Computed values

- Li₂GeMoN₄ (I4̄), +2% isotropic strain within the (001) plane: DFT (PBEsol) computed bandgap energy 1.58 eV
- MgHgSe2 (I-42d): hybrid DFT (HSE06) volume per atom 27.8 Å3/atom
- InSbSe₃ (Cmc2₁), [100] axis strained uniaxially by +1.5%: HSE06+D3(BJ) computed smallest direct gap 1.347 eV; vs expt.: unstrained InSbSe3 (Pnma): band gap 0.92 eV (optical measurement)
- InGaAsSb (P3m1): DFT (PBEsol) lowest optical phonon frequency at Γ (imaginary shown as negative) 32.79 cm⁻¹
- TaNbAg3 (Cmcm): HSE12s computed bandgap energy 0.00 eV
- SrGeSe₂ (Cm): hybrid DFT (HSE06) computed smallest direct gap 1.863 eV
- La4Zn3Ga (R-3m): DFT (PBEsol) volume per atom 25.2 Å3/atom
- VTi₂SiC₄ (P3m1), [112̄0] axis strained uniaxially by -0.5%: hybrid DFT (HSE06) volume per atom 11.8 Å3/atom
- Ru₃Pt₂Ni (P4/mmm), +1.5% isotropic strain within the (100) plane: hybrid DFT (HSE06) lowest optical phonon frequency at Γ (imaginary shown as negative) 86.33 cm⁻¹
- Ga4AlSb4As (I-4m2): MACE-MPA-0 (machine-learned potential) formation enthalpy -0.19 eV atom⁻¹
- HfPt₂ (I4/mmm): DFT (r2SCAN) DOS near E_F (about ±0.2 eV) 0.501 states/eV per atom, average Fermi velocity 4.675 10⁵ m/s
- ordered Mg₀.₅Cd₀.₅Se (P4̄m2), -2.4% isotropic strain within the (001) plane: DFT (r2SCAN) E_strain 4.873 meV atom⁻¹, mean in-plane normal stress in the tension-positive convention -1.162 GPa
- Nb2WMoC4 (Cm): DFT (r2SCAN) volume per atom 11.0 Å3/atom
- MgScNO (P4/mmm), +1.2% uniaxial strain along [001]: PET-MAD-S 1.6 (machine-learned potential) volume per atom 10.6 Å3/atom
- Na₂PbI₄ (Cmmm), -1.2% isotropic strain within the (001) plane: hybrid DFT (HSE06) computed bandgap energy 3.50 eV
- Ca4Zn2SbAsBi2 (Cm): DFT (PBEsol) (remark: without LO-TO splitting) highest optical phonon frequency at Γ 247 cm⁻¹
- InAlPSb (Pmc2₁): B3PW91 computed smallest direct gap 1.450 eV
- ScSbTe (P4/nmm): rSCAN computed bandgap energy 0.00 eV
- NbTi2SiC4 (P3m1): HISS DOS near E_F (about ±0.2 eV) 0.397 states/eV per atom
- SrCaAl (P4/nmm), same cell size and shape as SrCaZn: hybrid DFT (HSE06) (remark: without LO-TO splitting) highest optical phonon frequency at Γ 208 cm⁻¹
- ScZrZnCd (I4/mmm): PET-MAD-S 1.6 (machine-learned potential) volume per atom 20.2 Å3/atom
- Be₂SnGeP₄ (I4̄), -1.5% isotropic strain within the (001) plane: DFT (r2SCAN) E_strain 4.360 meV atom⁻¹, mean in-plane normal stress in the tension-positive convention -2.550 GPa
- Mg₂BeHgZn₂Te₆ (C2), [100]–[010] shear strain: +6.75%: DFT (PBEsol) (remark: doubtful) orientationally averaged electronic relative permittivity ε_r,∞ 8.408, polarization-averaged long-wavelength refractive index 2.900
- ThNBr (P4/nmm), -1% isotropic strain within the (001) plane: PET-OMat-S (machine-learned potential) (remark: doubtful: it relaxed to a cell whose proportions differ from the given one's by over 8%) volume per atom 24.3 Å3/atom
- Ca₃SbBrCl₂ (P4/mmm): rVV10 volume per atom 30.9 Å3/atom
- YPtAuAg (I4̄m2): DFT (PBEsol) DOS near E_F (about ±0.2 eV) 0.360 states/eV per atom, average Fermi velocity 5.719 10⁵ m/s, polycrystalline shear modulus in the Voigt-Reuss-Hill approximation 44.24 GPa, modulus of elasticity (Hill average) 119.7 GPa, elastic stiffness constant C11 167.5 GPa, elastic stiffness constant C12 108.3 GPa
- BaZnIn₃ (I4̄m2): hybrid DFT (HSE06) computed bandgap energy 0.00 eV
- ZrPt2Cu (I4/mmm): AM05 (remark: doubtful: it includes the strain energy of another functional's geometry) formation enthalpy -0.81 eV atom⁻¹
- IrNiSb (P4/nmm): hybrid DFT (HSE06) volume per atom 15.2 Å3/atom
- In₆P₃As₂Sb (Pmm2): DFT (PBEsol) lowest optical phonon frequency at Γ (imaginary shown as negative) 33.53 cm⁻¹, average lattice thermal conductivity at room temperature 12.25 W/m·K, direction-averaged lattice contribution to the thermal conductivity at room temperature with every element isotopically pure 12.28 W/m·K
- Ta₇Mo (Cmmm), -0.8% isotropic strain within the (010) plane: DFT (r2SCAN) a-axis lattice constant 6.529 angstrom, b-axis length 13.27 angstrom, lattice parameter c 3.247 angstrom, mass density 16.09 g cm⁻³, mean nearest-neighbour (NN) spacing 2.810 angstrom, min. Mo–1NN distance 2.785 angstrom
- Sn2SSe2Te (P3m1): r²SCAN+SOC DOS near E_F (about ±0.2 eV) 0.146 states/eV per atom